[LDA] 2H-NbSe₂, ε_biax = +1.5% in the (0001) plane (remark: without LO-TO splitting): highest zone-center phonon frequency = 291 cm⁻¹
[r²SCAN] Ti₂VSi₃ (Amm2), ε_biax = -0.8% in the (100) plane: lattice constant a = 3.590 Å, lattice constant b = 3.714 Å, lattice constant c = 12.36 Å, density = 4.652 g/cm³, mean distance to the nearest neighbour = 2.587 Å, shortest distance from Ti to its first shell of neighbours = 2.583 Å
[HSE06] Nb₂Mo₄CuPt (Pmmm): density of states within about 0.2 eV of the Fermi level = 0.777 states/eV per atom
[GGA-PBEsol] Ge₃C (R3m), uniaxial strain ∥ [112̄0]: -2.25% (remark: doubtful: the average over energy may be far from the value at the Fermi level itself, and can even change the other way): density of states within about 0.2 eV of the Fermi level = 0.190 states/eV per atom
[SevenNet-0 (machine-learned potential)] Ti₂ZnSi (P4/mmm): formation energy = -0.61 eV per atom
[HSE06] ordered Hg₀.₅Zn₀.₅S (I4̄2d), at 4.5 GPa: calculated smallest direct gap = 1.765 eV
[LDA] Cu₂InGaO₄ (P2/m): mean electron effective mass = 0.48 electron masses
[HSE06] vacancy-ordered double perovskite Rb₂SnCl₆: calculated smallest direct gap = 3.924 eV [measured: optical gap = 4.42 eV (powder, diffuse reflectance)]